crystal  space group  system  measured  theory  remark  result
Ge2 Si1 Sn1  R3m, no. 160  B atom occupying a Si lattice site (BSi), 25% B-doped  -  r2SCAN  -  near-Fermi-level density of states (DOS, window half-width ≈ 0.4 eV) 0.139 states/eV per atom
indium metal  I4/mmm, no. 139  Ga on a lattice site (GaIn), 3.7% Ga-doped  -  PBE  -  near-Fermi-level density of states (DOS, window half-width ≈ 0.4 eV) 0.462 states/eV per atom
TiMo2SiC4  P3m1  neutral Mo vacancy (site 3 of 4), 48-atom cell  -  LDA  -  near-Fermi-level density of states (DOS, window half-width ≈ 0.4 eV) 0.362 states/eV per atom
ruthenium monoaluminide  P4/mmm, no. 123  (001) biaxial strain, ε∥ = -2.4%  -  PBE  -  near-Fermi-level density of states (DOS, window half-width ≈ 0.4 eV) 0.702 states/eV per atom
C1 N2 Ta3  Cm, no. 8  P atom occupying a N lattice site (PN) (site 1 of 2), 1 in every 12 substituted  -  PBEsol  -  near-Fermi-level density of states (DOS, window half-width ≈ 0.4 eV) 0.419 states/eV per atom
L10 PdPt  -  -  -  PBEsol  -  near-Fermi-level density of states (DOS, window half-width ≈ 0.4 eV) 1.518 states/eV per atom; ΔH_mix from the Fm-3m end members Pd and Pt -32.79 meV/atom
MoRu2Ir2Al4  P3m1  neutral Al vacancy (next to 6 Al and 4 Ir), 36-atom cell  -  PBEsol  doubtful: a label or description may not fit the structure that was computed  near-Fermi-level density of states (DOS, window half-width ≈ 0.4 eV) 0.668 states/eV per atom
beta-brass (CuZn)  -  -  -  vdW-DF-cx  doubtful  near-Fermi-level density of states (DOS, window half-width ≈ 0.4 eV) 0.239 states/eV per atom
Al10 Cr1 W1  P312, no. 149  Ge atom occupying an Al lattice site (GeAl) (site 2 of 5), 1 in every 30 substituted  -  PBE  -  near-Fermi-level density of states (DOS, window half-width ≈ 0.4 eV) 0.262 states/eV per atom
infinite-layer CaCuO2  -  Sb atom occupying a Ca lattice site (SbCa), 1 in every 8 substituted  -  LAK  -  near-Fermi-level density of states (DOS, window half-width ≈ 0.4 eV) 0.165 states/eV per atom
Pt3 S1 Se7 Ti1  Pm, no. 6  -  -  LDA  -  near-Fermi-level density of states (DOS, window half-width ≈ 0.4 eV) 0.226 states/eV per atom
C3 Ge1 Pb4  P-4m2, no. 115  neutral vacant C site (VC) (site 1 of 2), periodic cell with 32 atoms  -  PBE  -  near-Fermi-level density of states (DOS, window half-width ≈ 0.4 eV) 0.231 states/eV per atom
D022 NbAl3  I4/mmm  Mn substituting for Nb, 20% Mn  -  PBEsol  -  near-Fermi-level density of states (DOS, window half-width ≈ 0.4 eV) 0.190 states/eV per atom; spin polarization P close to the Fermi level 6.47 %; total spin magnetic moment of the cell 1.958 Bohr magnetons; maximum spin magnetic moment on a single atom 2.098 Bohr magnetons
Ge4 Sn1  I-4m2, no. 119  -  -  PBE  -  near-Fermi-level density of states (DOS, window half-width ≈ 0.4 eV) 0.092 states/eV per atom
fluorite-type Al2Cu  -  -  -  WC  -  near-Fermi-level density of states (DOS, window half-width ≈ 0.4 eV) 0.277 states/eV per atom
Br1 F2 N1 Ti2  Pmmm, no. 47  -  -  PBE  -  near-Fermi-level density of states (DOS, window half-width ≈ 0.4 eV) 0.389 states/eV per atom
Ca1 Ga1 Ge1  P63/mmc, no. 194  Si atom occupying a Ge lattice site (SiGe), 1 in every 12 substituted  -  PBE  -  near-Fermi-level density of states (DOS, window half-width ≈ 0.4 eV) 0.201 states/eV per atom
N2 W1 Zr1  P-6m2, no. 187  As atom occupying a N lattice site (AsN) (next to 3 W and 2 Zr), 1 in every 16 substituted  -  PBEsol  -  near-Fermi-level density of states (DOS, window half-width ≈ 0.4 eV) 0.445 states/eV per atom
C7 Ge1 Si6 Sn2  P3m1, no. 156  -  -  r2SCAN  -  near-Fermi-level density of states (DOS, window half-width ≈ 0.4 eV) 0.094 states/eV per atom
cubic trivanadium silicide  -  neutral vanadium on the Si site, periodic cell with 32 atoms  -  r2SCAN  -  near-Fermi-level density of states (DOS, window half-width ≈ 0.4 eV) 1.103 states/eV per atom
I1 Si2 Y3  P-3m1, no. 164  neutral vacant Si site (VSi), periodic cell with 24 atoms  -  PBEsol  -  near-Fermi-level density of states (DOS, window half-width ≈ 0.4 eV) 0.400 states/eV per atom
S1 Se3 Ta2  P3m1, no. 156  Br atom occupying a Se lattice site (BrSe) (site 3 of 3), 1 in every 12 substituted  -  r2SCAN  -  near-Fermi-level density of states (DOS, window half-width ≈ 0.4 eV) 0.508 states/eV per atom
A7 elemental antimony  -  Te on a lattice site (TeSb), 1 in every 32 substituted  -  PBEsol  -  near-Fermi-level density of states (DOS, window half-width ≈ 0.4 eV) 0.300 states/eV per atom
Co3 Ni3 Pt2  Pmmm, no. 47  -  -  LDA  -  near-Fermi-level density of states (DOS, window half-width ≈ 0.4 eV) 1.354 states/eV per atom; spin polarization P close to the Fermi level -51.70 %; maximum spin magnetic moment on a single atom 1.741 Bohr magnetons
D023 hafnium trialuminide  -  -  -  LDA  -  near-Fermi-level density of states (DOS, window half-width ≈ 0.4 eV) 0.287 states/eV per atom
C5 Ti8  R-3m, no. 166  Hf atom occupying a Ti lattice site (HfTi) (3-fold site), 1 in every 16 substituted  -  PBE  doubtful: the average over energy may be far from the value at the Fermi level itself, and can even change the other way  near-Fermi-level density of states (DOS, window half-width ≈ 0.4 eV) 0.510 states/eV per atom
Hf3Ge2  P4/mbm  -  -  r2SCAN  -  near-Fermi-level density of states (DOS, window half-width ≈ 0.4 eV) 0.572 states/eV per atom
B1 Co4 Y1  P6/mmm, no. 191  -  ordered moment = 1.6 μB (for Co, the larger of two different cobalt moments)  TPSS  -  near-Fermi-level density of states (DOS, window half-width ≈ 0.4 eV) 1.062 states/eV per atom; spin polarization P close to the Fermi level -55.91 %; maximum spin magnetic moment on a single atom 1.620 Bohr magnetons
Ge1 Si1 Ti1  P2, no. 3  Sc atom occupying a Ti lattice site (ScTi) (next to 5 Ge, 5 Si and 4 Ti), 25% Sc-doped  -  r2SCAN  -  near-Fermi-level density of states (DOS, window half-width ≈ 0.4 eV) 0.406 states/eV per atom
L10 CuPd  -  -  -  WC  doubtful  near-Fermi-level density of states (DOS, window half-width ≈ 0.4 eV) 0.683 states/eV per atom
As2 Ba1 Ni1 Ru1  I-4m2, no. 119  neutral vacant Ru site (VRu), periodic cell with 25 atoms  -  r2SCAN  -  near-Fermi-level density of states (DOS, window half-width ≈ 0.4 eV) 0.653 states/eV per atom
CoCuAl4  P4/mmm  neutral Al-on-Cu antisite, 24-atom cell  -  SCAN  -  near-Fermi-level density of states (DOS, window half-width ≈ 0.4 eV) 0.429 states/eV per atom